Calculated properties

When α-plumbic oxide [Pbcn] is calculated with r2SCAN meta-GGA, the mean atomic volume is 13.8 Å³/atom. Experimentally, it has a volume of 13.49 Å³/atom (diffraction).
We ran DFT (PBEsol) on Al3Co4Si [P4/mmm] (10 GPa) and found that its relative volume variation is -4.405 %.
We ran PBEsol+D3 on MgGaInSe4 [R3m] and found that its mean atomic volume is 25.2 Å³/atom.
When a sheet of BiSb3SeTe5 (+4% uniaxial strain in its plane, at right angles to a shortest lattice vector, other dimensions held) is calculated with r2SCAN meta-GGA (remark: doubtful), the conduction band minimum below the vacuum level is 4.50 eV.
When uranium monoarsenide [P6_3/mmc] (starting from the NiAs-type structure) is calculated with DFT (PBEsol) (remark: without LO-TO splitting), the top zone-centre optical mode is 186 cm^-1.
We ran DFT-LDA on Ta2W6NbMo [Amm2] (remark: doubtful: it includes the strain energy of another functional's geometry) and found that its formation energy is -0.06 eV/atom.
When zinc-blende CdS [F-43m] is calculated with GW (G₀W₀@PBE), the calculated E_gap is 1.98 eV. Measurements on CdS (F-43m) find a band gap of 2.4 eV (zincblende, 300 K, direct).
When Sc5FeAg4 [P4/mmm] is calculated with DFT (PBEsol), the DOS within ~0.2 eV of EF is 0.860 states/eV per atom, the G_VRH is 35.16 GPa, the VRH Young's modulus is 94.21 GPa, the elastic constant C11 is 143.1 GPa, the elastic constant C12 is 64.42 GPa and the elastic constant C13 is 85.78 GPa.